{"compound": "corderoite (Hg₃S₂Cl₂)", "space_group": "I2₁3", "system": "at a pressure of 2 GPa", "method": "GGA-PBE", "calculated E_gap [eV]": 2.01, "measured": "Hg3S2Cl2 (I213) at ambient pressure: optical gap 3.2 eV"}
{"compound": "gamma-P₃N₅", "system": "-3.6% equibiaxial strain in (001)", "method": "HSE06@PBE", "calculated E_gap [eV]": 4.00, "measured": "P3N5 (amorphous): optical gap 5.1 eV (film, approximate value)"}
{"compound": "CsCl-type TlCl", "method": "B3PW91", "calculated E_gap [eV]": 3.20, "measured": "band gap 3.25 eV (CsCl structure, 4.2 K, indirect, X6+ to R6-)"}
{"compound": "ScBiSe2Te", "space_group": "R3m", "method": "PBE+D3(BJ)", "calculated E_gap [eV]": 0.72}
{"compound": "InGa2BN4", "space_group": "Cm", "system": "at 5 GPa", "method": "HSE06@PBE", "calculated E_gap [eV]": 2.38}
{"compound": "CsSnClBr₂", "space_group": "P4/mmm", "method": "GGA-PBEsol", "calculated E_gap [eV]": 0.57, "measured": "CsSnClBr2 (alloy, Pm-3m): band gap 2.1 eV (diffuse reflectance)"}
{"compound": "K₂SbNbS₆", "space_group": "P4/m", "system": "at a pressure of 6 GPa", "method": "GGA-PBE", "calculated E_gap [eV]": 0.00}
{"compound": "CdS", "space_group": "R3m", "method": "r²SCAN", "calculated E_gap [eV]": 1.36, "measured": "CdS (phase not stated): band gap 2.42 eV (direct, bulk)"}
{"compound": "GeC3O8", "space_group": "C2", "method": "optB88-vdW", "calculated E_gap [eV]": 4.45}
{"compound": "Sc₂InAlO₆", "space_group": "P-6m2", "method": "PBE0", "calculated E_gap [eV]": 4.83}
{"compound": "SbP₄TaO₁₀", "space_group": "Pc", "system": "-0.5% equibiaxial strain in (010)", "method": "HSE06+D3(BJ)", "calculated E_gap [eV]": 2.67}
{"compound": "Ba₂TiO₄", "space_group": "I4/mmm", "method": "TASK", "calculated E_gap [eV]": 2.59}
{"compound": "MoPtSi", "space_group": "I4mm", "system": "in the MoGeSi lattice", "method": "LAK", "calculated E_gap [eV]": 0.00}
{"compound": "Zn₅STe₄", "space_group": "R3m", "method": "LDA", "calculated E_gap [eV]": 0.45}
{"compound": "alpha-ZrNBr", "system": "+1.6% equibiaxial strain in (001)", "method": "HSE06@PBE", "calculated E_gap [eV]": 2.96}
{"compound": "ScInAl₂N₄", "space_group": "P3m1", "system": "-2.25% equibiaxial strain in (11-20)", "method": "HSE", "calculated E_gap [eV]": 2.78}
{"compound": "CdZnS2", "space_group": "P3m1", "method": "HSE06@PBE", "calculated E_gap [eV]": 2.27}
{"compound": "Mg₂HfGeO₆", "space_group": "R3", "system": "biaxially strained by +2.25% in the (0001) plane, cell otherwise fixed", "method": "HSE06@PBE", "calculated E_gap [eV]": 4.96}
{"compound": "ZrCl₄", "space_group": "P2/c", "method": "r²SCAN+D3(BJ)", "calculated E_gap [eV]": 3.97}
{"compound": "Hf₂TiSiO₈", "space_group": "I-4m2", "method": "mBJ", "calculated E_gap [eV]": 4.83}
{"compound": "CaH2O2", "space_group": "P-3m1", "method": "HSE", "calculated E_gap [eV]": 5.94}
{"compound": "1T-HfS₂", "space_group": "P-3m1", "system": "biaxially strained by +2.4% in the (0001) plane, cell otherwise fixed", "method": "HSE06@PBE", "calculated E_gap [eV]": 1.97, "measured": "unstrained HfS2 (P-3m1): band gap 2.0 eV (indirect)"}
{"compound": "Li₃PS₂Se₂", "space_group": "Fmm2", "system": "-4.5% strain applied along the [001] axis", "method": "GGA-PBE", "calculated E_gap [eV]": 1.61}
{"compound": "TeSe₅", "space_group": "C2", "method": "PBE0", "calculated E_gap [eV]": 2.07}